Formula & Space group & System & Functional & Remark & Result & experiment \\
\hline
Nb$_2$SiS & Imm2 & - & SevenNet-0 (machine-learned potential) & - & heat of formation -0.74 eV atom⁻¹ & - \\
TiSiO4 & F-43m & - & PBE & - & CBM effective mass 3.81 m_e & - \\
InGaAsSb & Pmm2 & -1.2% biaxial strain in the (100) plane & PBE+D3 & - & E$_{strain}$ 2.871 meV atom⁻¹; average of the two in-plane principal stresses (tension taken as positive) -1.285 GPa & - \\
gallium aluminum nitride Ga$_5$AlN$_6$ & R3 & under biaxial strain of -0.8% in the (0001) plane & PBEsol & - & hole effective mass (harmonic mean over directions) 0.524 m_e; E$_{strain}$ 2.065 meV atom⁻¹; average of the two in-plane principal stresses (tension taken as positive) -3.580 GPa & - \\
chalcopyrite copper gallium disulfide & - & - & PBE & - & volumetric mass density 4.283 g/cm3; avg. NN distance r$_{NN}$ 2.313 Å; a-axis length 5.366 Å; c-axis length 10.63 Å; average nearest-neighbor distance at the 4-coordinate S site 2.316 Å & density 4.35 g/cm³ (chalcopyrite), a = 5.36, c = 10.49 Å (tetragonal) \\
MgZn2Te3 & Pmm2 & - & r2SCAN & - & mean atomic volume 30.3 Å3/atom & - \\
TiVGa5 & Pmc21 & - & PBE & - & DOS near E$_F$ (about ±0.4 eV) 0.515 states/eV per atom & - \\
In2AsSb & P-4m2 & - & PET-OMAD-S+D3(BJ) (machine-learned potential) & - & G$_{Hill}$ 22.26 GPa; Young's modulus E in the Hill approximation 58.51 GPa; elastic stiffness coefficient c$_{11}$ 88.42 GPa; elastic stiffness coefficient c$_{12}$ 27.17 GPa; elastic stiffness coefficient c$_{13}$ 42.57 GPa; elastic stiffness coefficient c$_{33}$ 70.34 GPa & - \\
Mg4I5Br3 & - & sheet, +1.5% biaxial strain in its plane & HSE06@PBE & - & calculated band-gap energy 4.72 eV & - \\
hafnium zirconium titanium oxide HfZrTi$_2$O$_8$ & C222 & - & PBEsol & - & mean atomic volume 12.6 Å3/atom & - \\
Zn$_2$STe & P3m1 & - & HSE06+D3(BJ) & - & calculated smallest direct gap 1.405 eV & - \\
LaReSbBi & I4/mmm & - & PBE & - & DOS near E$_F$ (about ±0.2 eV) 0.763 states/eV per atom & - \\
TiSnF8 & - & sheet, +2% biaxial strain in its plane & PBEsol & - & E$_{vac}$ − E$_{CBM}$ 6.53 eV & - \\
gallium aluminum antimonide GaAlSb$_2$ & P$\bar{4}$m2 & - & HSE06 & - & calculated smallest direct gap 1.286 eV & - \\
barium zirconium titanium oxide Ba$_3$ZrTi$_2$O$_9$ & Amm2 & - & revTPSS & doubtful: it includes the strain energy of another functional's geometry & heat of formation -3.22 eV atom⁻¹ & - \\
lanthanum molybdenum oxide La$_2$MoO$_6$ & P$\bar{3}$1m & - & vdW-DF-C09 & - & calculated band-gap energy 1.61 eV & La2MoO6 (I-42m): band gap 3.65 eV (powder, absorption edge from reflection spectrum) \\
HfSiGe$_2$ & R3m & - & PBEsol+SOC & doubtful & DOS near E$_F$ (about ±0.2 eV) 0.331 states/eV per atom & - \\
Sc-Ag compound ScAg$_2$ & I4/mmm & - & PBE & doubtful: it includes the strain energy of another functional's geometry & heat of formation -0.30 eV atom⁻¹ & - \\
Gd$_2$SiWO$_8$ & I$\bar{4}$ & - & PET-OMat-S (machine-learned potential) & - & softest optical mode frequency at q = 0 (negative if unstable) -43.64 cm^-1 & - \\
titanium diselenide (TiSe$_2$) & - & nanosheet & LDA & - & WF 5.63 eV & - \\
SnZnS2 & Pm & - & rev-vdW-DF2 & doubtful & a-axis length 4.343 Å & - \\
thallium lead bromide TlPbBr$_3$ & Pm$\bar{3}$m & - & revPBE+D3(BJ) & - & hole effective mass (harmonic mean over directions) 0.124 m_e; G$_{Hill}$ 8.68 GPa; Young's modulus E in the Hill approximation 23.12 GPa; elastic stiffness coefficient c$_{11}$ 57.89 GPa; elastic stiffness coefficient c$_{12}$ 5.47 GPa & - \\
lithium manganese sulfide LiMn$_2$S$_4$ & I4$_1$/amd & at the lattice parameters of LiMn$_2$Se$_4$ & PBE & - & maximum atom-resolved spin moment 3.543 μB & - \\
WMoS$_2$Se$_2$ & P3m1 & under biaxial strain of +2% in the (0001) plane & HSE06@PBE & - & calculated band-gap energy 0.69 eV & WMoS2Se2 (alloy, P63/mmc): optical gap 1.74 eV (nanostructure, UV-Vis absorbance) \\